Ir3Ge (Pm-3m) by HSE06 → c44 171.4 GPa, VRH Poisson's ratio 0.359, vL (polycrystal) 4.821 km s⁻¹, aggregate shear-wave velocity VS 2.263 km s⁻¹, ΘD (elastic) 313.7 K
Ta2WB6 (R-3m), under uniaxial strain of -2% in the [11-20] direction by MS-PBEl → cell volume per atom 9 Å³/atom
Sc2RuAu (Fm-3m) by PET-MAD-S 1.6 (machine-learned potential) → G_VRH 37.35 GPa, Young's modulus (Voigt–Reuss–Hill average) 102.5 GPa, c11 162.3 GPa, c12 119.8 GPa, c44 54.46 GPa, VRH Poisson's ratio 0.372
Mo2Re2S7Se (P3m1) by r2SCAN+D3(BJ) → lattice constant a 3.186 Å, cell length c 24.59 Å, density ρ 6.663 g/cm³, average nearest-neighbour interatomic distance 2.405 Å, shortest Re–neighbor distance in the first coordination shell 2.365 Å, longest Re–X distance (X = first-shell neighbor) 2.554 Å
Na2LiMnH6 (P-3m1) by PBEsol → density ρ 1.704 g/cm³, average nearest-neighbour interatomic distance 1.833 Å, lattice constant a 5.111 Å, cell length c 4.909 Å, avg. NN distance at the Mn site (6 neighbors) 1.645 Å
Ba2LaBiO6 (C2/m) by r2SCAN → ΘD (elastic) 322.9 K
PtNiSi2 (Pm), ε_biax = -0.8% in the (001) plane by SevenNet-l3i5 (machine-learned potential) → cell volume per atom 14 Å³/atom
thiourea (CH4N2S) phase VI (Pnma), at 6 GPa by r2SCAN+D3(BJ) → lattice constant a 6.366 Å, b-axis length 23.73 Å, cell length c 5.301 Å, density ρ 1.894 g/cm³, average nearest-neighbour interatomic distance 1.138 Å, shortest N–neighbor distance in the first coordination shell 1.011 Å
Y6UO12 (R-3) by MACE-MPA-0 (machine-learned potential) → ΔHf -3.7 eV/atom
fluorite-type platinum dialuminide by MACE-MPA-0 (machine-learned potential) → compression modulus 117 GPa
V4Mn5O12 (C2/c) by mBEEF → density of states N(E) averaged over approximately EF ± 0.4 eV 0.318 states/eV per atom, electron spin polarization in an energy window around EF 99.99 %, maximum atom-resolved spin moment 4.455 μB
AlTaNi2 (P4/mmm) by HSEsol → theoretical band-gap energy 0.0 eV [lab value: AlTaNi2 (Heusler, Fm-3m): band gap 0 eV (a metal, no gap)]
PdFe5B2 (Immm) by r2SCAN → density ρ 7.841 g/cm³, average nearest-neighbour interatomic distance 2.143 Å, lattice constant a 2.970 Å, b-axis length 5.385 Å, cell length c 10.79 Å, mean first-shell distance at the Fe site 2.084 Å
cinnabar mercuric telluride by TASK → me* 0.30 m_0 [lab value: HgTe (zincblende, F-43m): electron mass 0.028 m_e]
CsHgGaF6 (P312) by HSE06 → theoretical band-gap energy 5.2 eV
Fe2CoPt (I4/mmm) by r2SCAN → net spin moment 2.0 μB per atom
LiBaCoH6 (F-43m) by PBEsol (remark: without LO-TO splitting) → highest optical phonon frequency at Γ 1842 cm-1
ZrMnO4 (P21/c) by PBEsol → cell volume per atom 11 Å³/atom
Ga3Al2N4P (R3m) by PET-OMAD-S (machine-learned potential) → cell volume per atom 12 Å³/atom
BaAg2GeS3Se (P2_1), ε_biax = -3% in the (100) plane by PBEsol → cell volume per atom 23 Å³/atom
SrCuS2 (Cmcm) by WC → density of states N(E) averaged over approximately EF ± 0.2 eV 0.147 states/eV per atom
Pt7Ni (Fm-3m) by mBEEF (remark: doubtful: it includes the strain energy of another functional's geometry) → ΔHf -0.1 eV/atom
InAl3As2P2 (P3m1), under uniaxial strain of -0.5% in the [11-20] direction by DD-PBE0 → theoretical band-gap energy 2.1 eV
BaPbHf2O6 (Pmm2) by r2SCAN (remark: doubtful) → reciprocal of the direction-averaged inverse hole effective mass 1.608 m_0
GaAl5P4As2 (Cm) by HSE06@PBE → theoretical minimum vertical band gap 2.300 eV
Ta2TiSi3C6 (P3m1), ε_biax = +3% in the (11-20) plane by HSE06 → cell volume per atom 13 Å³/atom
C14H12Br4 (P-1) by r2SCAN+D3(BJ) (remark: doubtful) → reciprocal of the direction-averaged inverse hole effective mass 1.877 m_0
rhombohedral arsenic tritelluride by rev-vdW-DF2 → cell volume per atom 28 Å³/atom [lab value: As2Te3 (C2/m): volume 28.45 Å³/atom (diffraction)]
Mg4PtRh (Cmmm) by vdW-DF3-opt2 → cell volume per atom 17 Å³/atom
La4Pd3Rh (P-1) by r2SCAN+SOC → density of states N(E) averaged over approximately EF ± 0.4 eV 0.685 states/eV per atom
Sr2Li2STeF2 (P4mm) by rev-vdW-DF2 → optical transition energy (median) 5.950 eV, reciprocal of the direction-averaged inverse hole effective mass 0.715 m_0
C4H8Cl2N8Zn (P2_1/c), at p = 3 GPa by r2SCAN+rVV10 → reciprocal of the direction-averaged inverse hole effective mass 6.210 m_0